Computed values

1. β-magnesium arsenide: GW (G0W0@PBE) theoretical band gap 1.44 eV [measured: Mg3As2 (cubic, Ia-3): band gap 2.6 eV]
2. ordered Cd0.5Mg0.5S0.5Se0.5 (space group P3m1): BLYP theoretical band gap 1.58 eV
3. InAl2As3 (space group Imm2), using the GaAl2As3 cell parameters: HSE06@PBE theoretical band gap 1.90 eV
4. LaPd2 (space group P6/mmm): PBE theoretical band gap 0.00 eV
5. ordered Rb0.25K0.75I (space group Pm-3m): PBEsol theoretical band gap 3.81 eV
6. zincblende indium(III) phosphide: LDA theoretical band gap 0.59 eV [measured: band gap 1.35 eV (cubic (-43m))]
7. half-Heusler ScNiSb, +2.4% uniaxial deformation along [001], cell otherwise fixed: LDA theoretical band gap 0.26 eV [measured: unstrained ScNiSb (F-43m): band gap 0.38 eV (Arrhenius fit of resistivity)]
8. rock-salt LiCl (space group Fm-3m), +3.6% biaxial strain in the (001) plane, other dimensions held: HSE06@PBE theoretical band gap 7.41 eV [measured: unstrained LiCl (NaCl structure, Fm-3m): band gap 9.5 eV (approximate value)]